Calculated properties

formula & symmetry & case & theory & remark & result & expt. \\
\hline
tetragonal LaTaO₄ & I4₁/a & under 5 GPa pressure & r2SCAN meta-GGA & - & mean atomic volume 14 Å³/atom & LaTaO4 (Cmc21) at ambient pressure: volume 13.61 Å³/atom (diffraction) \\
rhombohedral Sc₄PtPd₂Zn & R3̄m & - & HISS+SOC & - & computed energy band gap 0.0 eV & - \\
wurtz-kesterite Ag₂ZnSiS₄ & - & uniaxially strained by +1.5% along [001], zero transverse strain & HSE06 hybrid DFT & - & computed energy band gap 2.9 eV & unstrained Ag2ZnSiS4 (Pc): optical gap 3.28 eV \\
Cu2HgSnS2Te2 & Fmm2 & - & r2SCAN meta-GGA & - & power reflection coefficient at 589 nm 31.10 %; refractive index at 589 nm 3.051; k at 589 nm 1.141; refractive index at 193 nm 1.747; k at 193 nm 1.825 & - \\
monoclinic ordered WTe₁.₂₅S₀.₇₅ & Cm & - & r2SCAN meta-GGA & doubtful: it includes the strain energy of another functional's geometry & formation energy from the elements -0.4 eV atom⁻¹ & - \\
SrAl2O4 & P21 & -1.5% biaxial strain in the (100) plane, other dimensions held & DFT-LDA & - & computed min. direct gap 4.394 eV & unstrained SrAl2O4 (P21): band gap 6.5 eV \\
monoclinic C₆H₈I₂N₂Ni & P2/c & - & SOGGA & doubtful & hole effective mass (harmonic mean over directions) 3.696 mₑ & - \\
monoclinic LiAlSiGeO₆ & P2 & - & rigid-ion Morse (force field) & - & mean atomic volume 14 Å³/atom & - \\
rhombohedral ordered In₀.₅Al₀.₅Te & R3̄m & - & r2SCAN meta-GGA & - & mean atomic volume 29 Å³/atom & - \\
HfFe2Sn3 & Cmmm & - & DFT-LDA & - & mean density of states in a window of roughly ±0.2 eV centred on EF 0.769 states/eV per atom & - \\
orthorhombic Pd₂P & Cmc2₁ & - & HSEsol & - & mean atomic volume 14 Å³/atom & - \\
davemaoite (CaSiO₃) & Pm3̄m & - & DD-r²SCANH & - & computed energy band gap 7.3 eV & - \\
monoclinic Li₇Al₃ & C2/m & - & DFT (PBEsol) & - & mean atomic volume 16 Å³/atom & - \\
α-IrSn₄ & - & - & r2SCAN meta-GGA & - & formation energy from the elements -0.2 eV atom⁻¹ & - \\
monoclinic Ag₃P₁₁ & Cm & under 4.5 GPa pressure & r2SCAN meta-GGA & - & effective mass of electrons 0.47 mₑ & - \\
tetragonal ordered Zn₀.₅Cd₀.₂₅Hg₀.₂₅Se & I4̄2m & - & HSE06 hybrid DFT & - & computed min. direct gap 1.327 eV; hole effective mass (harmonic mean over directions) 0.232 mₑ & - \\
monoclinic Y₂NiZn & P2₁/m & - & HSE06 hybrid DFT & - & computed energy band gap 0.0 eV & - \\
rhombohedral TiWCSi & R3m & +1.2% biaxial strain parallel to (0001) & r2SCAN meta-GGA & - & mean atomic volume 13 Å³/atom & - \\
tetragonal La₂RhNiB₂N₂ & P4̄m2 & - & HSE12 & - & computed energy band gap 0.0 eV & - \\
trigonal CoPt & P3̄m1 & - & SCAN & doubtful: it includes the strain energy of another functional's geometry & formation energy from the elements -0.1 eV atom⁻¹ & CoPt (P4/mmm): formation enthalpy -25 kJ/mol (thermochemical compilation) \\
tetragonal K₂ZnSnSe₄ & I4̄2m & in the Tl₂ZnSnSe₄ lattice & HSE06 hybrid DFT & - & computed min. direct gap 2.904 eV & - \\
tetragonal FeGaO₄ & I4₁md & +0.8% biaxial strain parallel to (001) & HSE12s & - & computed energy band gap 0.0 eV & - \\
trigonal Ge₂Bi₂S₅ & P3̄m1 & -1.2% biaxial strain parallel to (0001) & GLLB-SC & - & computed energy band gap 1.2 eV & - \\
tetragonal HfNi₂Si₂ & I4/mmm & - & DFT-LDA & - & mean atomic volume 13 Å³/atom & - \\